DFT results

[r2SCAN] Ba₃Sc₂F₁₂ in P4/mbm: ∂E_g/∂p = 12.2 meV/GPa, computed bandgap volume deformation potential α_V = -0.82 eV, computed hydrostatic deformation potential of the lowest direct gap (dE/d ln V) = -0.82 eV, bulk modulus = 67.3 GPa
[r2SCAN] MgO in P3m1: ∂E_g/∂p = 43.0 meV/GPa, computed bandgap volume deformation potential α_V = -5.38 eV, computed hydrostatic deformation potential of the lowest direct gap (dE/d ln V) = -5.38 eV, bulk modulus = 125 GPa [lab value: MgO (cubic, Fm-3m): bulk modulus 160 GPa]
[r2SCAN] rock-salt CrN: ∂E_g/∂p = -4.8 meV/GPa, computed bandgap volume deformation potential α_V = 1.28 eV, computed hydrostatic deformation potential of the lowest direct gap (dE/d ln V) = 0.79 eV, d ln μ/d ln V of the magnetic moment μ = 0.50, bulk modulus = 266 GPa [lab value: bulk modulus 257 GPa (powder, 300 K, synchrotron X-ray diffraction in a large-volume press)]
[r2SCAN] K₄(H₃PO₄)(HSO₄)₂(SO₄) in P1: ∂E_g/∂p = 148 meV/GPa, computed bandgap volume deformation potential α_V = -3.74 eV, computed hydrostatic deformation potential of the lowest direct gap (dE/d ln V) = -3.75 eV, bulk modulus = 25.2 GPa
[r²SCAN+rVV10] C₂₂H₂₈CoN₂O₁₀ in P1̄: ∂E_g/∂p = -92.6 meV/GPa, computed bandgap volume deformation potential α_V = 1.27 eV, computed hydrostatic deformation potential of the lowest direct gap (dE/d ln V) = 1.24 eV, d ln μ/d ln V of the magnetic moment μ = -0.04, bulk modulus = 13.8 GPa
[r²SCAN+rVV10] CuSbS₃ in R3̄: ∂E_g/∂p = 39.6 meV/GPa, computed bandgap volume deformation potential α_V = -1.29 eV, computed hydrostatic deformation potential of the lowest direct gap (dE/d ln V) = -1.67 eV, bulk modulus = 32.6 GPa
[r²SCAN+rVV10] Cu2PdF8 in C2/m: ∂E_g/∂p = -18.1 meV/GPa, computed bandgap volume deformation potential α_V = 0.70 eV, d ln μ/d ln V of the magnetic moment μ = -0.16, bulk modulus = 38.8 GPa
[r2SCAN] PdIrF₆ in P3̄1c: ∂E_g/∂p = -29.2 meV/GPa, computed bandgap volume deformation potential α_V = 1.49 eV, computed hydrostatic deformation potential of the lowest direct gap (dE/d ln V) = 1.17 eV, d ln μ/d ln V of the magnetic moment μ = 0.36, bulk modulus = 51.1 GPa
[r2SCAN] AgTiO(PO₄) in C2/c: ∂E_g/∂p = -7.7 meV/GPa, computed bandgap volume deformation potential α_V = 0.88 eV, computed hydrostatic deformation potential of the lowest direct gap (dE/d ln V) = 1.58 eV, bulk modulus = 115 GPa
[r2SCAN] Na2Pd3O4 in Immm: ∂E_g/∂p = 17.8 meV/GPa, computed bandgap volume deformation potential α_V = -1.74 eV, computed hydrostatic deformation potential of the lowest direct gap (dE/d ln V) = -1.77 eV, bulk modulus = 97.8 GPa
[r²SCAN+rVV10] Ba₈As₅F in I4̄: ∂E_g/∂p = -22.1 meV/GPa, computed bandgap volume deformation potential α_V = 0.69 eV, computed hydrostatic deformation potential of the lowest direct gap (dE/d ln V) = 0.61 eV, bulk modulus = 31.1 GPa
[r²SCAN+rVV10] AgIn₅Te₄Se₄ in P4̄2m: ∂E_g/∂p = 27.3 meV/GPa, computed bandgap volume deformation potential α_V = -0.84 eV, computed hydrostatic deformation potential of the lowest direct gap (dE/d ln V) = -0.26 eV, bulk modulus = 30.6 GPa
[r2SCAN] BaCaAl4O8 in P-31m: ∂E_g/∂p = 52.6 meV/GPa, computed bandgap volume deformation potential α_V = -5.83 eV, computed hydrostatic deformation potential of the lowest direct gap (dE/d ln V) = -5.83 eV, bulk modulus = 111 GPa
[r2SCAN] ScAlF6 in R-3: ∂E_g/∂p = 187 meV/GPa, computed bandgap volume deformation potential α_V = -3.05 eV, computed hydrostatic deformation potential of the lowest direct gap (dE/d ln V) = -3.11 eV, bulk modulus = 16.3 GPa
[r²SCAN+U] Ce2Si2O7 in P21/c: ∂E_g/∂p = 40.3 meV/GPa, computed bandgap volume deformation potential α_V = -3.36 eV, computed hydrostatic deformation potential of the lowest direct gap (dE/d ln V) = -3.38 eV, d ln μ/d ln V of the magnetic moment μ = 0.05, bulk modulus = 83.4 GPa
[r²SCAN+rVV10] GaPSe₂S₂ in P1: ∂E_g/∂p = -119 meV/GPa, computed bandgap volume deformation potential α_V = 3.08 eV, computed hydrostatic deformation potential of the lowest direct gap (dE/d ln V) = 0.60 eV, bulk modulus = 26.0 GPa
[r2SCAN] NaAg(NO₂)₂ in Fdd2: ∂E_g/∂p = -157 meV/GPa, computed bandgap volume deformation potential α_V = 3.34 eV, computed hydrostatic deformation potential of the lowest direct gap (dE/d ln V) = 2.95 eV, bulk modulus = 21.3 GPa
[r2SCAN] KCoCrSe₃ in P2₁/m: ∂E_g/∂p = -40.4 meV/GPa, computed bandgap volume deformation potential α_V = 1.15 eV, computed hydrostatic deformation potential of the lowest direct gap (dE/d ln V) = 1.29 eV, d ln μ/d ln V of the magnetic moment μ = 0.28, bulk modulus = 28.4 GPa
[r2SCAN] Ca5TaN4F2 in Amm2: ∂E_g/∂p = 19.6 meV/GPa, computed bandgap volume deformation potential α_V = -1.40 eV, computed hydrostatic deformation potential of the lowest direct gap (dE/d ln V) = 2.11 eV, d ln μ/d ln V of the magnetic moment μ = 0.00, bulk modulus = 71.2 GPa
[r2SCAN] Ca₃P₆O₆N₈ in P3̄: ∂E_g/∂p = 36.9 meV/GPa, computed bandgap volume deformation potential α_V = -3.49 eV, computed hydrostatic deformation potential of the lowest direct gap (dE/d ln V) = -3.55 eV, bulk modulus = 94.4 GPa
[r2SCAN] lithium niobate-type ZnGeO₃: ∂E_g/∂p = 51.2 meV/GPa, computed bandgap volume deformation potential α_V = -11.4 eV, computed hydrostatic deformation potential of the lowest direct gap (dE/d ln V) = -11.4 eV, bulk modulus = 223 GPa
[r2SCAN] YSc3O6 in P21/m: ∂E_g/∂p = -5.5 meV/GPa, computed bandgap volume deformation potential α_V = 0.99 eV, computed hydrostatic deformation potential of the lowest direct gap (dE/d ln V) = 0.99 eV, bulk modulus = 181 GPa
[r²SCAN+rVV10] AgCrP₂S₆ in P2/c: ∂E_g/∂p = -47.7 meV/GPa, computed bandgap volume deformation potential α_V = 1.25 eV, computed hydrostatic deformation potential of the lowest direct gap (dE/d ln V) = 0.62 eV, d ln μ/d ln V of the magnetic moment μ = 0.14, bulk modulus = 26.2 GPa
[r²SCAN+rVV10] AgCuZnSnSe₄ in I4̄: ∂E_g/∂p = 29.9 meV/GPa, computed bandgap volume deformation potential α_V = -1.86 eV, computed hydrostatic deformation potential of the lowest direct gap (dE/d ln V) = -1.86 eV, bulk modulus = 62.1 GPa